Simulation summary

| formula | symmetry | case | experiment | theory | result |
|---|---|---|---|---|---|
| LaOI | P4/nmm | 2D form, 2 layers | - | revPBE+D3(BJ) | E_vac − E_CBM 3.1 eV |
| Zn₂NCl | R3m | - | Zn2NCl (Pna21): band gap = 3.21 eV | DFT-HSE06 | calculated band gap 1.2 eV |
| GeSc2Se2Te2 | Imm2 | (100) surface, 14.0 Å film | - | DFT-PBE | calculated minimum direct energy gap 0.609 eV |
| Sb2SSeTe | R3m | - | - | PBE+D3(BJ) | a 4.063 Å; length of lattice vector c 28.25 Å; mass density 5.947 g/cm³; average nearest-neighbour interatomic distance 2.824 Å; mean layer spacing 9.417 Å |